Simulation summary

Cs2SnBr2Cl2I2 (Fmmm)
functional: SCAN+rVV10
CBM effective mass: 0.45 m_e

TaNbCrFe (P4mm)
functional: DFT-r2SCAN
N(E) within ~0.2 eV of EF: 0.683 states/eV per atom
average electron speed at the Fermi level: 3.939 10⁵ m/s
spin polarization near the Fermi level: 4.60 %
largest single-site spin moment (m_max): 1.659 μB

Hf3Te2 (I4/mmm), substitutional aluminum on the hafnium site (Al_Hf) (10-fold site), doped with 6.67% aluminum
functional: r2SCAN+D3(BJ)
length of lattice vector a: 3.662 angstrom
c-axis lattice parameter: 18.09 angstrom
mean dopant–neighbour distance over the 10 closest atoms: 3.072 angstrom
lattice volume change on a per-atom basis: -1.729 %

Zn3HgS2Se2 (C2)
functional: DFT-HSE06
remark: doubtful: it includes the strain energy of another functional's geometry
energy of mixing ΔE_mix (reference states: Hg2SSe and Zn2SSe, both in space group I-42d): 7.500 meV atom⁻¹

Sr3Lu2O5Te (P4/mmm)
functional: MACE-MPA-0 (machine-learned potential)
mean atomic volume: 19.2 Å³ per atom

In5AlP2As4 (P1), substitutional tin on the indium site (Sn_In) (site 1 of 5), 1 out of 15
functional: DFT-r2SCAN
length of lattice vector a: 4.224 angstrom
b lattice parameter: 8.473 angstrom
c-axis lattice parameter: 9.450 angstrom
mean dopant–neighbour distance over the 4 closest atoms: 2.626 angstrom
lattice volume change on a per-atom basis: 0.967 %

Cd2ZnS2Te(100) surface (Imm2), 6.2 Å slab
functional: r2SCAN+D4
remark: doubtful: the cells may differ in a second way, such as a distortion that only some of them made, so their differences needn't come from the stated change
EA: 3.73 eV

cadmium(II) iodide (CdI2) (P-3m1), substitutional selenium on the iodine site (Se_I) (site 2 of 5), 1 out of 30
functional: rVV10
ΔE_sub: 1.91 eV

ordered Cs0.5Li0.5I(001) surface (Immm), 8.6 Å slab
functional: DFT-r2SCAN
EA: 1.72 eV

lead metasilicate (PbSiO3) (Pm-3m)
functional: MS2
mean atomic volume: 10.2 Å³ per atom
measured: PbSiO3 (P2/c): volume = 14.79 Å³/atom (diffraction)

Fe4Pt5 (I4/mmm)
functional: DFT-r2SCAN
density ρ: 15.57 g/cm³
Pt–neighbour distance averaged over the 12 closest atoms: 2.727 angstrom

ordered Sr0.8Ca0.2Te (I4/mmm), neutral strontium-site vacancy (V_Sr) (site 2 of 2), periodic cell with 30 atoms
functional: DFT-r2SCAN
mean outward relaxation of the nearest neighbours around the defect: -0.019 angstrom
maximum host-atom displacement: 0.098 angstrom

Ca4PdIn (C2/c), (100) surface, 8.5 Å film
functional: r2SCAN+rVV10
N(E) within ~0.2 eV of EF: 0.656 states/eV per atom

Zr5SnSb2 (C2/c), neutral hydrogen in an interstitial position (H_i), periodic cell with 32 atoms
functional: DFT-PBEsol
N(E) within ~0.4 eV of EF: 0.748 states/eV per atom

VCr2 (I4/mmm)
functional: PET-OMat-S (machine-learned potential)
ΔHf: -0.08 eV/atom

MgCu2SnTe4 (I-42m), substitutional bismuth on the tin site (Bi_Sn), 1 out of 4
functional: r2SCAN+SOC
ΔE_sub: 0.88 eV

MgY2Sc (P4mm), neutral yttrium-site vacancy (V_Y) (next to 4 Sc and 8 Y), 32-atom supercell, elemental reference states
functional: r2SCAN+SOC
remark: doubtful: it includes the strain energy of another functional's geometry
defect formation enthalpy ΔHf: 2.30 eV

rutile vanadium dioxide (P42/mnm), substitutional lutetium on the vanadium site (Lu_V), 1 out of 8
functional: r2SCAN-L
remark: doubtful: it includes the strain energy of another functional's geometry
ΔE_sub: -1.77 eV

SrNiF4(010) surface (Cmc21), 14.3 Å slab
functional: DFT-HSE06
remark: not the ground state
calculated band gap Eg: 5.63 eV

La4Fe4Si3Ge5 (Cm)
functional: DFT-r2SCAN
mean atomic volume: 18.7 Å³ per atom

ThFeH6 (R-3m), neutral iron antisite on the thorium site (Fe_Th), periodic cell with 32 atoms
functional: DD-r2SCANH
calculated largest energy gap near the Fermi level: 1.625 eV
calculated E_gap (HOMO-LUMO): 1.625 eV
net spin magnetic moment per cell: 4 μB
largest single-site spin moment (m_max): 3.471 μB

NaCu3V4O12 (Im-3)
functional: DFT (LDA)
N(E) within ~0.4 eV of EF: 0.353 states/eV per atom

Sr6Te5Se (C2/m)
functional: BLYP
remark: doubtful: it includes the strain energy of another functional's geometry
ΔHf: -1.89 eV/atom

ytterbium dodecaboride (YbB12) (Fm-3m), (001) facet, 11.2 Å slab
functional: DFT-HSE06
remark: 4f levels left out
calculated band gap Eg: 0.00 eV
measured: bulk YbB12 (Fm-3m): optical gap = 0.03 eV (approximate, low-temperature Kondo semiconducting state, optical conductivity)

B2 VRu (Pm-3m), (110) surface, 8.4 Å film
functional: WC
remark: doubtful: it includes the strain energy of another functional's geometry
specific surface energy: 2.57 J/m2

Ce2AuP2O (C2/m)
functional: DFT-PBEsol
length of lattice vector a: 14.86 angstrom
b lattice parameter: 4.128 angstrom
c-axis lattice parameter: 9.685 angstrom
density ρ: 8.127 g/cm³
average distance from each atom to its closest neighbor: 2.324 angstrom
∠(a, c) of the conventional cell: 130.2 degrees
measured: a = 15.152, b = 4.246, c = 9.992 Å (293 K, X-ray diffraction, on the paper's own axes)

ScTl2BiSe4 (P2/m), neutral bismuth-site vacancy (V_Bi), periodic cell with 32 atoms
functional: DFT-PBEsol
calculated largest energy gap near the Fermi level: 0.262 eV
calculated E_gap (HOMO-LUMO): 0.000 eV

Pt9AlSn2 (P4/mmm), neutral Pt vacancy (site 3 of 4), 24-atom cell
functional: rev-vdW-DF2
N(E) within ~0.4 eV of EF: 0.439 states/eV per atom

Sc2NiAl4Ge2(001) surface (I4/mmm), 9.3 Å slab
functional: DFT (LDA)
remark: doubtful: it includes the strain energy of another functional's geometry
specific surface energy: 1.28 J/m2

Ru9Ir7 (P3m1), substitutional gold on the ruthenium site (Au_Ru) (site 8 of 9), doped with 11.1% gold
functional: MS1
N(E) within ~0.4 eV of EF: 0.876 states/eV per atom

Ti5WGe2Si2(100) surface (Cmmm), 3.5 Å slab
functional: HSEsol
remark: doubtful: it includes the strain energy of another functional's geometry
specific surface energy: 2.12 J/m2

HfFeP (Pnma)
functional: DFT-PBEsol
N(E) within ~0.4 eV of EF: 0.671 states/eV per atom